DFT results

orthorhombic magnesium tin oxide (MgSnO2) [Amm2, orthorhombic]; PBE+D3(BJ); volume: 13.6 Å³ per atom
trigonal B2NP [P3m1, trigonal]; RPBE; volume: 8.9 Å³ per atom
HfTa2MoC4 [R3m], +1.5% uniaxial strain along [1-100]; PBEsol; volume: 11.1 Å³ per atom
rhombohedral lanthanum bismuth titanium oxide (LaBiTi2O6) [R32, rhombohedral], 7.5 GPa; CHGNet 0.3.0 (machine-learned potential); volume: 11.9 Å³ per atom
tetragonal strontium lead titanium oxide (SrPbTi2O6) [P4/mmm, tetragonal], ε_biax = -2% in the (001) plane; r2SCAN; volume: 11.8 Å³ per atom
orthorhombic potassium lithium vanadium sulfide (K2LiVS4) [Fddd, orthorhombic], ε_biax = -2% in the (001) plane; LDA; volume: 22.5 Å³ per atom
tetragonal cesium lead iodide (CsPbI3) [P4/mbm, tetragonal], ε_biax = -3% in the (001) plane; PBEsol; volume: 44.8 Å³ per atom [expt.: unstrained CsPbI3 (Pnma): volume 47.46 Å³/atom (295 K, diffraction)]
cubic barium zirconium tin oxide (Ba2ZrSnO6) [Fm-3m, cubic]; SevenNet-l3i5 (machine-learned potential); volume: 15.0 Å³ per atom
cubic hafnium silicate (HfSiO4) [F-43m, cubic]; PBEsol; volume: 23.0 Å³ per atom [expt.: HfSiO4 (I41/amd): volume 10.73 Å³/atom (diffraction)]
B2 CoFe [Pm-3m]; SevenNet-l3i5 (machine-learned potential); volume: 11.5 Å³ per atom [expt.: volume 11.66 Å³/atom (diffraction)]
rhombohedral ordered Mg0.5Cd0.5Te [R-3m, rhombohedral]; PET-MAD-S 1.6 (machine-learned potential); volume: 27.4 Å³ per atom
monoclinic Ag-In compound Ag3In [Cm, monoclinic]; PET-MAD-S 1.6 (machine-learned potential); volume: 18.8 Å³ per atom [expt.: Ag3In (Pm-3m): volume 17.79 Å³/atom (diffraction)]
CSi2 [C2/m], -2.4% biaxial strain in the (100) plane; CHGNet 0.3.0 (machine-learned potential); volume: 12.9 Å³ per atom
Cd2Hg2S2TeSe [Pm], +2.4% uniaxial strain along [001]; MACE-MPA-0+D3(BJ) (machine-learned potential); volume: 29.0 Å³ per atom
orthorhombic MgCuPI [Pmm2, orthorhombic], 1 GPa; PET-OMat-S (machine-learned potential); volume: 25.6 Å³ per atom
HfSSe [P3m1], -1.5% biaxial strain in the (0001) plane; r2SCAN+D3(BJ); volume: 23.1 Å³ per atom
WMoTe4 [Pm]; LDA; volume: 24.7 Å³ per atom
monoclinic magnesium cobalt oxide (Mg3Co5O8) [Pm, monoclinic]; rigid-ion Morse (force field) (remark: not the ground state); volume: 12.0 Å³ per atom
orthorhombic calcium magnesium fluoride (CaMgF4) [Cmc21, orthorhombic], 16 GPa; PET-OMat-S+D3(BJ) (machine-learned potential); volume: 10.7 Å³ per atom
3C-silver, [001] axis strained uniaxially by +1%; revPBE+D3(BJ); volume: 16.6 Å³ per atom [expt.: unstrained Ag (Fm-3m): volume 17.06 Å³/atom (diffraction)]
rhombohedral WSTe [R3m, rhombohedral]; PBE+D3(BJ); volume: 20.3 Å³ per atom
tetragonal tantalum vanadium nitride (TaVN2) [P4/mmm, tetragonal]; PET-OMAD-S (machine-learned potential); volume: 9.6 Å³ per atom
trigonal tungsten rhenium sulfide (WReS4) [P-3m1, trigonal]; PBE+D3(BJ); volume: 17.1 Å³ per atom
hexagonal yttrium chromium manganese oxide (Y2CrMnO6) [P-6m2, hexagonal], ε_biax = +1.2% in the (10-10) plane; PBE; volume: 12.8 Å³ per atom